{"formula": "cesium dysprosium cadmium selenide CsDyCdSe3", "sg": "Cmcm", "expt.": "volume 31.00 Å³/atom (153 K, diffraction)", "xc": "DFT (r2SCAN)", "mean atomic volume [Å3/atom]": 32.0}
{"formula": "ZrGaAl2", "sg": "I4/mmm", "xc": "DFT (r2SCAN)", "formation energy per atom [eV/atom]": -0.52}
{"formula": "stannic selenide", "sg": "Pnma", "case": "pH: 7", "xc": "a Pourbaix diagram (r2SCAN+rVV10, with tabulated energies of ions and oxides)", "aqueous decomposition free energy ΔG_pbx at 1.23 V and pH 7 [eV/atom]": 3.63, "atomic fraction lost to dissolution or gas evolution at pH 7 and 1.23 V (excluding O and H) [%]": 67, "volume of oxygen-bearing solid decomposition products relative to the original volume at 1.23 V and pH 7": 0.5}
{"formula": "barium tin telluride BaSn12Te13", "sg": "R-3", "xc": "r2SCAN+rVV10", "incompressibility [GPa]": 43}
{"formula": "lithium nickel oxide Li2Ni4O5", "sg": "P-3m1", "xc": "r2SCAN+U+rVV10", "elongation ratio of the Wulff shape": 1, "Wulff area fraction of the main facet family [%]": 61, "weighted surface energy of the Wulff shape [J m⁻²]": 1.16}
{"formula": "(0001) AlPbSbO6 surface", "sg": "P312", "xc": "r2SCAN+rVV10", "ionisation energy I at the semilocal level [eV]": 8.47, "EA (semi-local DFT) [eV]": 6.35}
{"formula": "lanthanum zinc oxide La4Zn2O", "sg": "I4/mmm", "xc": "DFT (r2SCAN)", "mean atomic volume [Å3/atom]": 27.0}
{"formula": "Sc7LuLa8SbAsSe12S8Br2", "sg": "P1", "xc": "G0W0 with spin-orbit coupling", "theoretical E_g [eV]": 2.24}
{"formula": "Zr2ZnGa5", "sg": "I4/mmm", "xc": "DFT (r2SCAN)", "magnetization M [μB per atom]": 0.00}
{"formula": "potassium niobium nitride KNbN2", "sg": "Pbca", "case": "He at an interstitial site (He_i)", "xc": "DFT (r2SCAN)", "binding energy (BE) of one additional He atom [eV]": -0.45, "volume occupied by a single inserted He atom [Å3]": -6.9, "He-induced change in net cell magnetic moment (one atom added) [Bohr magnetons]": 0.00}
{"formula": "ordered In0.5Al0.5S", "sg": "C2/c", "xc": "r2SCAN+rVV10", "mean atomic volume [Å3/atom]": 24.5}
{"formula": "In2Si2O7", "sg": "C2/m", "xc": "the study of doping limits (r2SCAN, against HSE06's band edges)", "lowest Fermi level attainable by p-type doping, referenced to the VBM [eV]": 1.41, "n-type doping limit below the conduction band minimum [eV]": -0.70}
{"formula": "strontium iridium thallium hydride SrIrTlH6", "sg": "F-43m", "xc": "DFT (r2SCAN)", "magnetization M [μB per atom]": 0.00}
{"formula": "potassium strontium telluride K2Sr2Te3", "sg": "R-3m", "xc": "vdW-DF-cx", "D_calc [g/cm^3]": 3.92, "signed distance to the hull of all other phases (positive above) [meV/atom]": 83}
{"formula": "mercury beryllium selenide Hg3BeSe4", "sg": "I-42m", "xc": "r2SCAN+rVV10", "formation energy per atom [eV/atom]": -0.39}
{"formula": "radium copper oxide RaCu2O4", "sg": "P4/mnc", "xc": "r2SCAN+U", "incompressibility [GPa]": 60}